Computed values

PuPd$_2$ (Fd-3m); HSE06; electronic DOS in a window of about ±0.4 eV centered on the Fermi energy 0.886 states/eV per atom; spin polarisation in the vicinity of the Fermi level 65.03 %; maximum local spin moment 5.400 Bohr magnetons
LaAuSb (P6$_3$/mmc); r2SCAN; unit-cell edge length a 4.687 angstrom; lattice constant c 17.12 angstrom; vs measured: a = 4.638, c = 16.831 Å (295 K, diffraction)
Hf$_2$ZrTiSe$_8$ (P1); HSE06+D3(BJ); theoretical maximum gap around the Fermi energy 0.735 eV; theoretical E$_{gap}$ (HOMO-LUMO) 0.735 eV
Pt$_5$CdSi (P4/mmm); r2SCAN; unit-cell edge length a 3.947 angstrom; lattice constant c 7.127 angstrom; theoretical density 16.69 g/cm³; average distance from each atom to its closest neighbor 2.544 angstrom; average bond length from Cd to its 12 closest atoms 2.861 angstrom
delta′-NbN (P63/mmc), Hf substituting for Nb, 1 in 18; r2SCAN; unit-cell edge length a 2.979 angstrom; lattice constant c 5.570 angstrom; avg. dopant–NN distance (6 neighbors) 2.236 angstrom; lattice volume change on a per-atom basis 0.449 %
TaAl (I4$_1$/amd), Ge at the Al position, substituted fraction x = 1/18; LDA; electronic DOS in a window of about ±0.4 eV centered on the Fermi energy 0.601 states/eV per atom
Pd$_6$Sn$_2$Te (P-62m), neutral vacant Pd site (12-fold site), 27-site supercell; r2SCAN; electronic DOS in a window of about ±0.4 eV centered on the Fermi energy 0.370 states/eV per atom
(110) NaCuC$_2$ surface (P4/mmm), 15.8 Å thin film; r2SCAN; ionization potential (IP) 5.23 eV